We ran PET-MAD-S 1.6 (machine-learned potential) on fcc iridium (Fm3̄m) and found that its volume is 14.3 Å³/atom. In experiments on Ir (Fm-3m), the volume is 14.15 Å³/atom (diffraction).

We ran SevenNet-l3i5 (machine-learned potential) on W₂CuNiAl₈ (P4/mmm) and found that its volume is 17.7 Å³/atom.

We ran PET-MAD-S 1.6 (machine-learned potential) on ordered Sn₀.₂₅Si₀.₂₅Ge₀.₅ (I4̄2d) (uniaxial [001] strain of +1%) and found that its volume is 24.8 Å³/atom.

We ran DFT-PBEsol on ordered Ga₀.₇₅Al₀.₂₅N (Pm) (uniaxial [010] strain of +1.2%) and found that its volume is 11.2 Å³/atom.

We ran CHGNet 0.3.0+D3(BJ) (machine-learned potential) on In₄Ga₄SSe₇ (Pm) (uniaxial [010] strain of -2.4%) and found that its volume is 25.5 Å³/atom.

We ran SevenNet-0 (machine-learned potential) on La₂YLuO₆ (Pm) and found that its volume is 14.9 Å³/atom.

When lead scandium tantalate (P4/mmm) is calculated with MACE-MPA-0 (machine-learned potential), the volume is 13.8 Å³/atom.

When Co₂Ni₂GeSi₃ (Pm) (+1.5% (001) biaxial strain) is calculated with SevenNet-0 (machine-learned potential), the volume is 12.4 Å³/atom.

When MoSeS (P-3m1) (-1.5% uniaxial strain along [11-20]) is calculated with PET-MAD-S 1.6+D3(BJ) (machine-learned potential), the volume is 18.9 Å³/atom.

When Sn₂GeSiO₆ (R3) is calculated with DFT-PBEsol, the volume is 14.1 Å³/atom.

When tungsten mononitride (P6₃mc) (from an initial WZ structure) is calculated with DFT-PBEsol, the volume is 11.5 Å³/atom. Measurements on WN (P-6m2) find a volume of 10.23 Å³/atom (diffraction).

We ran DFT-PBE on Nb₄CdAlC₂ (P6̄m2) and found that its volume is 15.3 Å³/atom.

We ran DFT-r2SCAN on ordered NiGe₀.₂₅Si₀.₇₅ (R3) and found that its volume is 11.5 Å³/atom.

We ran DFT-PBE on IrAgCu4 (Pm) and found that its volume is 13.3 Å³/atom.

We ran PET-OMat-S+D3(BJ) (machine-learned potential) on AlB₂N₂P (Cm) and found that its volume is 11.1 Å³/atom.

When MoCo₂B₄ (Immm) (uniaxial [001] strain of -1%) is calculated with DFT (LDA), the volume is 7.8 Å³/atom. Experiment gives unstrained MoCo2B4 (Immm) a volume of 8.34 Å³/atom (diffraction).

We ran DFT-r2SCAN on ordered Na₀.₅Li₀.₅O (P6₃/mmc) and found that its volume is 10.3 Å³/atom.

We ran PBE+U on Li4Ag2V3F18 (C2/m) and found that its volume is 14.4 Å³/atom.

When MoMn (Pm3̄m) is calculated with DFT-PBE, the volume is 13.3 Å³/atom.

We ran PET-MAD-S 1.6 (machine-learned potential) on ZnTlGe (P6₃mc) and found that its volume is 25.4 Å³/atom.

We ran DFT-r2SCAN on In3PSb2 (I4/mmm) (at 2 GPa) and found that its volume is 25.1 Å³/atom.

We ran WC on L12 PdCu₃ and found that its volume is 12.3 Å³/atom. When it is measured, the volume is 12.56 Å³/atom (diffraction).

We ran MACE-MPA-0 (machine-learned potential) on ordered NbAs₀.₂₅P₀.₇₅ (Cm) and found that its volume is 16.0 Å³/atom.

We ran SevenNet-l3i5 (machine-learned potential) on In₂Ga₃AlN₆ (Cm) and found that its volume is 12.9 Å³/atom.